- dicalcium cuprate (space group Immm, no. 71): r2SCAN0 computed minimum vertical gap between the valence and conduction bands 5.12 eV
- trinickel diborate kotoite: PBE+U E_f -1.9 eV atom⁻¹
- rock-salt potassium bromide (space group Fm-3m, no. 225): r2SCAN+rVV10 cell length a 6.540 Å; vs experiment: a = 6.6 Å (diffraction)
- Heusler Pd2HfAl (space group Fm-3m): r2SCANh cell volume per atom 16 Å3/atom
- wurtzite cadmium monosulfide (space group P6_3mc, no. 186): DFT-LDA high-frequency dielectric constant 6.43; vs experiment: electronic permittivity 5.23
- PbVO3Cl (space group Pnma, no. 62): revPBE+D3 cell length a 10.086 Å, lattice parameter b 5.280 Å, lattice parameter c 7.242 Å; vs experiment: a = 10.058, b = 5.289, c = 7.187 Å (single crystal, 298 K, single-crystal X-ray diffraction, on the paper's own axes)
- marcasite-type osmium diphosphide: r2SCAN meta-GGA E_f -0.6 eV atom⁻¹; vs experiment: formation enthalpy -0.455 eV/atom (298 K)
- Ba2TbNbO6 (space group I4/m, no. 87): r2SCAN meta-GGA cell volume per atom 15 Å3/atom; vs experiment: volume 15.19 Å³/atom (diffraction)
- rock-salt NaCl (space group Fm-3m): r2SCAN+D3 G_iso 18.4 GPa, isotropic Young's modulus 45.7 GPa, ν (polycrystalline) 0.244, elastic constant C11 66.6 GPa, elastic constant C12 11.3 GPa, elastic constant C13 11.3 GPa; vs experiment: shear modulus 14.5 GPa (rocksalt), Young's modulus 39 GPa, Poisson's ratio 0.25 (cubic, polycrystal, 293 K), C11 48.7 GPa (single crystal, 300 K), C12 12.6 GPa (single crystal, 300 K, adiabatic, ultrasonic)
- high-temperature Ru2Ge3: optB86b-vdW E_f -0.3 eV atom⁻¹
- Nb2CAs MAX phase (space group P63/mmc): vdW-DF-cx G_iso 129 GPa, isotropic Young's modulus 323 GPa, ν (polycrystalline) 0.256, elastic constant C11 350 GPa, elastic constant C12 119 GPa, elastic constant C13 174 GPa
- samarium(III) phosphate (space group P2_1/c, no. 14): PBE0 (remark: 4f levels left out) computed minimum vertical gap between the valence and conduction bands 8.41 eV
- sodium indate (space group R-3m, no. 166), on the r2SCAN structure: evGW0 computed E_g 4.4 eV; vs experiment: band gap 3.9 eV (rhombohedral delafossite, powder, diffuse reflectance spectroscopy)
- KV2O4(IO3)3 (space group Ima2, no. 46): DFT (PBEsol) cell length a 13.773 Å, lattice parameter b 10.188 Å, lattice parameter c 7.871 Å; vs experiment: a = 14.136, b = 10.201, c = 8.064 Å (293 K, diffraction, on the paper's own axes)
- TmPt3 (space group Pm-3m): r2SCAN+rVV10 (remark: 4f moments left out) net magnetization 0.0 Bohr magnetons per atom
- LuCo3B2 (space group P6/mmm): DFT (PBEsol) m_spin(Co) 0.00 μB